Computed values

At the r2SCAN+D3(BJ) level, Ti4SnGeAs2Te4 in I-42m shows a volume of 20 Å³ per atom.
According to BEEF-vdW, orthorhombic Nb2PdPt5 intermetallic in C222, #21 has a volume of 16 Å³ per atom.
At the GGA-PBEsol level, La2AgCu3 in Pmm2 shows a volume of 21 Å³ per atom.
In the lab, K3OI (Pm-3m) shows a volume of 29.49 Å³/atom (diffraction). According to WC, tetragonal K3OI in P4/mmm, #123 has a volume of 29 Å³ per atom.